DFT results

Co₂VSi (space group F4̄3m)
functional: r²SCAN
volume per atom: 11 Å³/atom

LiIn(CO3)2 (space group R-3)
functional: r²SCAN
crystal density: 4.04 g cm⁻³
energy above the lowest-energy combination of other phases: -70 meV atom⁻¹
cohesive energy of the solid: 5.36 eV per atom

LaBe₃N₃ (space group Pm3̄n)
functional: r²SCAN
magnetization M: 0.0 μB/atom

Th3P4 (space group I-43d)
functional: r²SCAN
volume per atom: 23 Å³/atom
experiment: volume 22.85 Å³/atom (diffraction)

Si: silicon with 1 B added and 2 Si removed, structure c6f3a9
functional: our DFT code (PBEsol)
ΔE vs. initial structure: -2.93 eV

solid solution of 50% Si in Ge grown at 900 °C and containing 10^18.7 Ga dopant atoms per cm³
functional: VASP (PBEsol)
remark: in holes, at the solubility limit
base-10 logarithm of the doping limit per cm³: 20.68

rock-salt ZrC (space group Fm-3m)
functional: r²SCAN
ΔE_f: -1.0 eV per atom
experiment: formation enthalpy -44.1 kcal/mol, or -0.956 eV/atom (298 K)

LiAlO₂ (lithium metaaluminate) (space group P6₃mc)
functional: r²SCAN
volume per atom: 8 Å³/atom
experiment: LiAlO2 (P41212): volume 10.43 Å³/atom (345 K, diffraction)

Ca₃SiO (space group Pm3̄m)
functional: r2SCAN+rVV10
ΔE_f: -1.7 eV per atom

InP with 1×10¹⁴ cm⁻³ Ge at −0.3% strain
functional: VASP (PBEsol)
remark: the next with an even envelope
ΔE to the next level: 10.0 meV

AlSBr (space group I2₁2₁2₁)
functional: r2SCAN+rVV10
magnetization M: 0.0 μB/atom

Li₂MgO₂ (space group P3̄m1)
functional: r²SCAN
calculated minimum direct band gap: 5.91 eV

Ga₂AsSb on +0.6%-strained GaInAs₂ (cation first)
functional: VASP (PBE)
remark: positive if it keeps its carrier in the second material
VBM offset: -0.294 eV
CB offset: 0.229 eV

NaCu₂Se₂ (space group I4/mmm)
functional: PBE
ΔE_f: -0.4 eV per atom

ZnTe with 15% CdTe, doped with 10^19.35 cm⁻³ P, grown at 1000 °C with anion share 0.2
functional: our DFT code (r2SCAN)
log₁₀ of the free-hole density n_h in cm⁻³: 19.35
supersaturation in energy terms: -0.569 eV

Mg₂Al₂O₅ (space group P3̄m1)
functional: DD-r2SCANH
calculated band gap: 5.7 eV